{"formula": "Pd3V", "sg": "P63/mmc, hexagonal", "xc": "PET-OMat-S (machine-learned potential)", "lowest optical phonon at the zone centre (negative if imaginary) [cm⁻¹]": 48.80}
{"formula": "Lu4CGa2", "sg": "I4/mmm, tetragonal", "xc": "GGA-PBEsol", "formation energy [eV per atom]": -0.46}
{"formula": "U2CoS5", "sg": "C2/c", "case": "+4.5% biaxial strain in the (001) plane, other dimensions held", "xc": "GGA-PBEsol", "mean distance to the nearest neighbour [Å]": 2.503, "shortest distance from S to its first shell of neighbours [Å]": 2.405, "longest distance from S to its first shell of neighbours [Å]": 2.805}
{"formula": "ScNiCr2O6", "sg": "R3", "case": "-3.6% uniaxial strain along [11-20]", "xc": "r²SCAN", "net magnetic moment [μB per atom]": 0.30}
{"formula": "C12H16Cl2AuN4O2", "sg": "P-1", "case": "-1.6% biaxial strain in the (001) plane", "xc": "r2SCAN+D3(BJ)", "energy relative to the unstrained cell [meV/atom]": 0.298, "mean in-plane stress, positive in tension [GPa]": -0.349}
{"formula": "Nb6FePd", "sg": "Pm-3", "xc": "HSE", "density of states within about 0.2 eV of the Fermi level [states/eV per atom]": 0.378}
{"formula": "SnSrTeO6", "sg": "P312, trigonal", "xc": "MACE-MPA-0 (machine-learned potential)", "bulk modulus [GPa]": 85}
{"formula": "AgCu4Ir", "sg": "P3m1, trigonal", "case": "+3% uniaxial deformation along [11-20], cell otherwise fixed", "xc": "BEEF-vdW", "remark": "doubtful: the average over energy may be far from the value at the Fermi level itself, and can even change the other way", "density of states within about 0.2 eV of the Fermi level [states/eV per atom]": 0.584}
{"formula": "Cd2InTaO6", "sg": "R3", "case": "on the lattice of Mn2InTaO6", "xc": "GGA-PBEsol", "calculated band gap [eV]": 2.49}
{"formula": "PtZrSe3Te", "sg": "Cm, monoclinic", "case": "at 1.5 GPa", "xc": "TM", "density of states within about 0.2 eV of the Fermi level [states/eV per atom]": 0.236}
{"formula": "CaAsO3", "sg": "R-3, rhombohedral", "xc": "SevenNet-l3i5+D3(BJ) (machine-learned potential)", "lowest optical phonon at the zone centre (negative if imaginary) [cm⁻¹]": 57.45}
{"formula": "Cu2Fe", "sg": "Fmmm, orthorhombic", "case": "(001) in-plane biaxial strain of +1.5%", "xc": "GGA-PBEsol", "remark": "not the ground state", "longest distance from Cu to its first shell of neighbours [Å]": 2.547, "strain normal to the (001) plane [%]": -2.062}
{"formula": "AlB2-type tantalum diboride", "case": "(10-10) in-plane biaxial strain of +3%", "xc": "r²SCAN", "volume [Å³ per atom]": 9.5, "experiment": "unstrained TaB2 (P6/mmm): volume 8.93 Å³/atom (diffraction)"}
{"formula": "PtTaS2Se2", "sg": "P2/m, monoclinic", "case": "at 8 GPa", "xc": "HSE06+D3(BJ)", "density of states within about 0.2 eV of the Fermi level [states/eV per atom]": 0.382}
{"formula": "CH3Cl", "sg": "Cmc21, orthorhombic", "xc": "HSE06+D3", "remark": "doubtful", "hole mass (harmonic mean over directions) [m_e]": 2.181}
{"formula": "Cu2Cr", "sg": "I4/mmm, tetragonal", "xc": "GGA-PBEsol", "remark": "not the ground state; doubtful", "bulk modulus [GPa]": 203}